compound  symmetry  case  functional  remark  result  experiment
In2GaSb3  P3m1  -  PBE+D3  -  shear modulus (Hill average) 22.27 GPa; Young's modulus (Hill average) 56.88 GPa; elastic constant C11 75.70 GPa; elastic constant C12 27.36 GPa; elastic constant C13 23.74 GPa; elastic constant C33 82.12 GPa  -
NaYPb₂O₆  P4/mmm  under 4 GPa  DFT (PBE)  doubtful  density of states within about 0.2 eV of the Fermi level 0.043 states/eV per atom  -
Hf₂ZrNbN₄  Pmm2  -  DFT (PBEsol)  -  density of states within about 0.2 eV of the Fermi level 0.325 states/eV per atom  -
NaSi2N3  Cmc21  -  DFT (PBEsol)  -  volume 10.6 Å³/atom  volume 10.59 Å³/atom (293 K, diffraction)
wurtzite BeSe  -  -  r2SCAN meta-GGA  -  elastic constant C33 185.2 GPa; elastic constant C44 46.67 GPa  -
MgScYO4  Aem2  at 6 GPa  DFT (PBE)  doubtful  hole mass (harmonic mean over directions) 3.949 m_e  -
CdSn₄SeTe₄  I4mm  -  PET-MAD-S 1.6 (machine-learned potential)  -  formation energy -0.33 eV/atom  -
Pb2ZrTiO6  P4mm  -  DFT (PBEsol)  -  density 7.966 g/cm³; mean distance to the nearest neighbour 2.035 Å; lattice constant a 5.629 Å; lattice constant c 4.272 Å; shortest distance from Pb to another atom 2.518 Å  -